DFT results

| compound | symmetry | case | theory | remark | calculated electronic band gap [eV] | experiment |
|---|---|---|---|---|---|---|
| Sn4GeSiC2 | Pm | +4.5% uniaxial strain along [100], other dimensions held | rMS-RPBEl | - | 0.0 | - |
| CaH$_4$O$_2$Br$_2$ | C2/m, monoclinic | - | SG4 | - | 5.0 | - |
| TaHfZr$_2$C$_2$N$_2$ | C2/m, monoclinic | on the lattice of Ti2HfTaC2N2 | PBEsol | - | 0.0 | - |
| AlLiSiGeO$_6$ | P2, monoclinic | - | GW (G₀W₀@HSE06) | - | 8.0 | - |
| CaMgMo2N6 | P1 | +1% biaxial strain in the (010) plane | HSE06@PBE | - | 1.2 | - |
| NiCo$_5$Rh$_4$ | P$\bar{6}$m2, hexagonal | +3% uniaxial strain along [11-20], other dimensions held | PBEsol | - | 0.0 | - |
| Y4Pd2ZnGa | R-3m | - | r²SCAN | - | 0.0 | - |
| Al$_2$Ga$_2$B$_3$As$_7$ | R3m, rhombohedral | at 15 GPa | HSE06 | - | 0.7 | - |
| TaNbGe | I4/mmm, tetragonal | - | HSE06 | - | 0.0 | - |
| PdPt$_2$Co | P4/mmm, tetragonal | - | PBEsol | - | 0.0 | - |
| SnK$_2$As$_2$ | Ibam, orthorhombic | - | HSE06 | - | 1.6 | - |
| Au$_3$Ti | Pmmn, orthorhombic | - | vdW-DF-cx | - | 0.0 | - |
| CsNa2P | R3m | - | HSE12s | - | 0.6 | - |
| Ni2CoAl5 | Imm2 | - | HSE06 | - | 0.0 | - |
| MoCa$_2$SrN$_4$ | Pmn2$_1$, orthorhombic | at 8 GPa | LDA | - | 2.4 | - |
| MnScGe | Pnma, orthorhombic | - | HSE06 | not the ground state | 0.0 | - |
| C$_4$H$_9$N | P2$_1$/c, monoclinic | +2.25% shear strain between [100] and [010] | HSE06+D3 | doubtful: the cell may not be fully relaxed | 5.6 | - |
| Sn$_2$CsBr$_5$ | I4/mcm, tetragonal | - | PBE0-1/3 | - | 4.4 | optical gap = 3.3 eV (powder, diffuse reflectance) |
| Ni$_2$ZnLu$_2$ | Immm, orthorhombic | -4.5% uniaxial strain along [100] | HISS | - | 0.0 | - |
| Al$_2$CuPtTi$_2$ | P$\bar{6}$m2, hexagonal | -2.4% uniaxial strain along [1-100], other dimensions held | HSE06 | - | 0.0 | - |
| InCuLi$_2$ | F$\bar{4}$3m, cubic | on the lattice of Li2AgIn | r²SCAN | - | 0.0 | - |
| BiTh | R$\bar{3}$m, rhombohedral | - | HSEsol | - | 0.0 | - |
| CSe$_2$ | P4$_2$/mnm, tetragonal | started as P42/mnm | HISS+SOC | - | 3.1 | - |
| InSb$_5$Te$_9$ | P3m1, trigonal | - | HSE06+D3(BJ) | - | 0.3 | - |
| C$_{31}$H$_{19}$N$_3$ | Cc, monoclinic | - | mTASK | - | 3.0 | - |
| WHfS4 | P-6m2 | - | HSE12s | - | 0.0 | - |
| InCo$_2$Mn | Fm$\bar{3}$m, cubic | - | WC | - | 0.0 | - |
| Sr4Pb3O10 | I4/mmm | - | HSE06 | - | 0.7 | - |
| Sn$_2$InAu$_2$ | P6$_3$/mmc, hexagonal | - | r²SCAN | - | 0.0 | - |
| Mo$_3$B$_4$ | Immm, orthorhombic | on the lattice of Cr3B4 | HISS+SOC | - | 0.0 | - |
| PtSTe | F-43m | - | revTPSS | - | 0.7 | - |
| ZnZrPd2 | P63/mmc | - | HSE06 | - | 0.0 | - |